Simulation summary

Compound & Functional & V/N [Å³/atom] & measured \\
\hline
fcc Cu & GFN1-xTB (tight binding) & 14.0 & volume 11.81 Å³/atom (diffraction) \\